Simulation summary

[PBE+D3(BJ)] CuSnO₂ (P4mm) (remark: doubtful): density = 5.718 g/cm^3, nearest-neighbor distance averaged over all atoms = 2.025 Å, unit-cell parameter a = 3.830 Å, cell length c = 4.242 Å, average Cu-site bond length (4 nearest neighbors) = 1.947 Å
[DFT (PBEsol)] gallium monoarsenide (P6₃/mmc), P = 8 GPa: volume per atom = 17.4 Å³/atom [experiment: GaAs (F-43m) at ambient pressure: volume 22.59 Å³/atom (diffraction)]
[DFT (PBEsol)] SnCuAg₂ (P-6m2), same cell size and shape as Pd₂CuSn (remark: doubtful): mean Fermi velocity ⟨vF⟩ = 9.922 10⁵ m/s
[r2SCAN meta-GGA] In₃Se₂S, two-dimensional structure, in-plane strain: +0.5%, biaxial (remark: doubtful): valence band maximum below the vacuum level = 6.35 eV
[DFT (PBEsol)] HgSrBr₃ (R3c): computed band-gap energy = 0.00 eV
[PBE+D4] simple cubic elemental bismuth: computed band-gap energy = 0.00 eV [experiment: Bi (phase not stated): band gap 0.8 eV (monolayer, planar honeycomb bonded to SiC(0001), topologically nontrivial gap)]
[DFT (PBE)] IrRu (P-6m2), under biaxial strain of -1.2% in the (0001) plane: volume per atom = 13.9 Å³/atom
[HSE06 hybrid DFT] vanadium oxymonochloride, two-dimensional structure, in-plane strain: -1%, biaxial: computed band-gap energy = 2.41 eV
[r2SCAN+rVV10] Na4Mn4PAs3 (Pmm2) (remark: doubtful: it includes the strain energy of another functional's geometry): formation energy = -0.40 eV atom⁻¹
[DFT-LDA] AlNiTi (Amm2), uniaxial [010] strain of +3%: volume per atom = 13.5 Å³/atom
[DFT (PBEsol)] ordered GaP₀.₅As₀.₅ (Cm), uniaxially strained by +1.6% along [001], zero transverse strain: computed minimum direct band gap = 0.839 eV [experiment: GaP0.5As0.5 (alloy, F-43m): smallest direct gap 2.04 eV (polycrystal, 1e+17 carriers per cm³, 300 K, electroreflectance)]
[rSCAN] RuTiBa₂O₆ (P4/mmm) (remark: doubtful): maximum spin magnetic moment on a single atom = 1.407 Bohr magnetons
[PET-OMAD-S (machine-learned potential)] Cd₅Ge₃H (I4/mcm): lowest Γ-point phonon frequency excluding acoustic modes (imaginary reported as negative) = -48.10 cm-1
[r2SCAN+rVV10] rock-salt PbSe (Fm-3m): K0 = 56 GPa [experiment: bulk modulus 54.1 GPa (298 K)]
[DFT (PBEsol)] PdCo₃ (Imm2), uniaxial [100] strain of -2%: longest Pd bond length in the first coordination shell = 2.568 Å, average Poisson strain = 0.575 %
[HSE06@PBE] 10H-zinc(II) sulfide, under biaxial strain of +1.6% in the (0001) plane: computed band-gap energy = 3.13 eV [experiment: unstrained ZnS (cubic, F-43m): band gap 3.68 eV (298 K)]